| crystal | symmetry | system | observed | method | remark | result |
|---|---|---|---|---|---|---|
| Sr3CoIrO6 | R-3c | +1.5% biaxial strain in the (0001) plane | unstrained Sr3CoIrO6 (R-3c): ordered moment 3.6 μB (for Co, 4 K, neutron powder diffraction) | GGA-PBEsol | - | near-Fermi-level density of states (DOS, window half-width ≈ 0.4 eV) 0.468 states/eV per atom; spin polarisation near the Fermi level -56.34 %; largest atomic spin magnetic moment 2.608 μB; ΔE vs. the undeformed cell 4.224 meV atom⁻¹; average of the two in-plane principal stresses (tension taken as positive) 3.565 GPa |
| monoclinic MnFeP2O6 | Cm | lattice parameters set to MnFeAs2O6 values | - | GGA-PBE | - | magnetic moment per atom 0.9 μB/atom |
| monoclinic CuFeV2O7 | C2 | - | - | SevenNet-l3i5 (machine-learned potential) | without LO-TO splitting | highest phonon wavenumber at q = 0 (without LO–TO splitting) 821 cm^-1 |
| GaAlO3 | R3c | -3% biaxial strain in the (0001) plane | GaAlO3 (alloy, R-3c): band gap 6.45 eV (film, XPS energy-loss onset) | PBE+D3(BJ) | - | theoretical minimum direct band gap 4.241 eV |
| PdNi7Ge4Si4 | Pm | - | - | PET-MAD-S 1.6 (machine-learned potential) | - | average volume per atom 13 A^3/atom |
| tetragonal Ba2PbSnSe6 | P4/mmm | - | - | SevenNet-l3i5 (machine-learned potential) | - | enthalpy of formation -0.8 eV atom⁻¹ |
| baddeleyite-type hafnia | - | - | volume 11.53 Å³/atom (diffraction) | SevenNet-0 (machine-learned potential) | - | average volume per atom 12 A^3/atom |
| Mn2Fe3Co7 | Fmmm | - | - | PET-OMat-S (machine-learned potential) | - | average volume per atom 11 A^3/atom |
| CdHgSTe | P2 | +1.5% biaxial strain in the (100) plane | - | PET-OMat-S (machine-learned potential) | - | ΔE vs. the undeformed cell 2.365 meV atom⁻¹; average of the two in-plane principal stresses (tension taken as positive) 0.872 GPa |
| YScO3 | P3m1 | on the lattice of LaScO3 | - | GGA-PBE | - | m_e* 1.00 m_e |
| tetragonal VWN2 | P4/mmm | - | - | MACE-MPA-0 (machine-learned potential) | - | average volume per atom 9 A^3/atom |
| orthorhombic VNbN2 | Pmm2 | - | - | PET-OMAD-S (machine-learned potential) | - | enthalpy of formation -1.3 eV atom⁻¹ |
| hexagonal NaCdC12 | P6/mmm | - | - | GGA-PBEsol | - | enthalpy of formation 0.1 eV atom⁻¹ |
| tetragonal BaSnO2 | P4mm | (001) plane strained biaxially by -2.25% | - | r²SCAN | - | theoretical bandgap energy 1.2 eV |
| orthorhombic MoReS3Se | Pmm2 | (010) plane strained biaxially by -2.4% | - | DFT-LDA | - | theoretical bandgap energy 0.0 eV |
| fluorite-type iridium dioxide | - | - | IrO2 (P42/mnm): volume 10.68 Å³/atom (diffraction) | GGA-PBEsol | - | average volume per atom 10 A^3/atom |
| rhombohedral SiSn | R3m | [11-20] axis strained uniaxially by -1.5% | - | LAK | - | average volume per atom 28 A^3/atom |
| α-quartz silicon dioxide | - | [0001] axis strained uniaxially by +2% | unstrained SiO2 (P3221): volume 12.58 Å³/atom (298 K, diffraction) | non-SCC DFTB (tight binding) | - | average volume per atom 13 A^3/atom |
| Lu2YSc3O9 | P3m1 | +1.5% biaxial strain in the (0001) plane | - | r²SCAN | - | average volume per atom 12 A^3/atom |
| ZrCr2MoN4 | P3m1 | P3m1 order with 12% unlike pairs | - | MACE-MPA-0 (machine-learned potential) | not the ground state | average volume per atom 10 A^3/atom |
| cubic strontium fluoride | - | (001) plane strained biaxially by -2.25% | - | PBE0 | - | theoretical bandgap energy 9.9 eV |
| LiBiCl4 | - | 2D form, biaxial in-plane strain ε = -1.5% | - | GGA-PBE | - | ionization potential 7.5 eV |
| trirutile lithium hexafluorotitanate | - | (001) plane strained biaxially by -1.5% | - | GGA-PBEsol | - | theoretical minimum direct band gap 4.609 eV |
| rock salt thallium(I) bromide | - | - | TlBr (CsCl type, Pm-3m): bulk modulus 22.4 GPa (300 K, adiabatic) | rSCAN | - | bulk modulus B_0 20 GPa |